First-principles data

We ran GGA-PBEsol on rutile stannic oxide ((001) biaxial strain, ε = -0.75%) and found that its cell parameter a is 4.739 Å, its length of lattice vector c is 3.239 Å, its mass per unit volume is 6.880 g/cm3, its ⟨d_NN⟩ is 2.054 Å, its minimum distance from Sn to its nearest neighbors is 2.054 Å and its maximum first-shell Sn–neighbour separation r_max is 2.075 Å. In experiments on unstrained SnO2 (rutile, P42/mnm), a = 4.737, c = 3.186 Å (low temperature). In experiments on unstrained SnO2 (tetragonal, P42/mnm), the density is 6.85 g/cm³ (298 K).
When fcc Ca (Fm-3m) is calculated with r²SCAN, the density of states N(E) averaged over approximately E_F ± 0.2 eV is 1.143 states/eV per atom, the mean magnitude of the group velocity on the Fermi surface is 4.452 10⁵ m/s, the direction-averaged ω_p is 4.652 eV and the directionally averaged resistivity–mean free path product is 12.65 10⁻¹⁶ Ω m².
When CsCl-type cesium iodide is calculated with LDA, the V/N is 42 Å³ per atom. As measured, CsI (Pm-3m) has a volume of 47.62 Å³/atom (diffraction).
We ran SevenNet-0 (machine-learned potential) on cubic AlNi2Ti (Fm-3m) and found that its V/N is 13 Å³ per atom.
When Co2ZrSi2 (I4/mmm) is calculated with PET-OMAD-S (machine-learned potential), the V/N is 13 Å³ per atom.
We ran r²SCAN on CaF2-type AuGa2 (same cell size and shape as AuAl2) and found that its electron-phonon coupling constant λ is 0.511 and its average distance an electron travels between collisions at 300 K is 12.56 nm. Experiment gives unstrained AuGa2 (fluorite, Fm-3m) an electron–phonon coupling constant of 0.442 (single crystal, by McMillan's formula, from measured Tc, assuming mu* = 0.1).
When hexagonal nickel monoaluminide (P-6m2) is calculated with GGA-PBEsol, the Debye temperature from elastic constants is 524.7 K.
We ran GGA-PBE on GaBAsSb (R3m) and found that its calculated band gap is 0.7 eV.
When cubic AgAlPtRu (F-43m) is calculated with GGA-PBE, the V/N is 15 Å³ per atom.
We ran GGA-PBEsol on tetragonal CaNi2Si2 (I4/mmm) and found that its mass per unit volume is 4.754 g/cm3, its ⟨d_NN⟩ is 2.438 Å, its cell parameter a is 3.948 Å, its length of lattice vector c is 9.577 Å and its mean Ca-site bond distance (CN = 16) is 3.080 Å. In the lab, it shows a = 3.987, c = 9.672 Å (diffraction).
When cubic BAs (F-43m) (-2.4% biaxial strain in the (111) plane) is calculated with GFN1-xTB (tight binding), the hole eff. mass (directional harmonic avg.) is 0.212 mₑ, the elastic strain energy is 20.05 meV atom⁻¹ and the avg. in-plane stress (+ = tension) is -10.76 GPa.
When rhombohedral GaInN2 (R3m) is calculated with PBEsol on HSE06 bands+SOC, the hole mobility perpendicular to the c axis at 300 K is 112.4 cm2/V·s, the out-of-plane (c-axis) hole mobility at 300 K is 34.62 cm2/V·s, the longitudinal hole mobility μ_h (along the stress, T = 300 K) is 34.62 cm2/V·s and the mean hole mobility transverse to the applied stress at 300 K is 112.4 cm2/V·s.
When strontiofluorite (strontium fluoride) is calculated with GGA-PBEsol (remark: without LO-TO splitting), the highest phonon wavenumber at q = 0 (without LO–TO splitting) is 283 cm^-1. When it is measured, the highest zone-centre phonon is 383 cm⁻¹ (fluorite, 300 K).
We ran GGA-PBE on tetragonal CHfN2Nb2 (I4/mmm) (remark: doubtful: it includes the strain energy of another functional's geometry) and found that its formation energy per atom is -1.1 eV atom⁻¹.
We ran HSE on aluminum antimonide (external pressure of 2 GPa) and found that its calculated min. direct gap is 2.565 eV. Measurements on AlSb (F-43m) at ambient pressure find a smallest direct gap of 2.22 eV (300 K).
We ran PET-OMAD-S (machine-learned potential) on half-Heusler hafnium nickel tin (F-43m) and found that its polycrystalline shear modulus in the Voigt-Reuss-Hill approximation is 70.09 GPa, its isotropic Young's modulus in the Voigt–Reuss–Hill (VRH) scheme is 176.7 GPa, its single-crystal elastic constant C11 is 234.9 GPa, its single-crystal elastic constant C12 is 66.86 GPa, its single-crystal elastic constant C44 is 62.09 GPa and its Poisson's ratio (Voigt–Reuss–Hill average) is 0.260. As measured, HfNiSn (F-43m) has a shear modulus of 65.9 GPa (half-Heusler, isotropic polycrystal, printed as c44, RUS), a Young's modulus of 161.1 GPa (half-Heusler, polycrystal, RUS) and a Poisson's ratio of 0.223 (half-Heusler, polycrystal, RUS).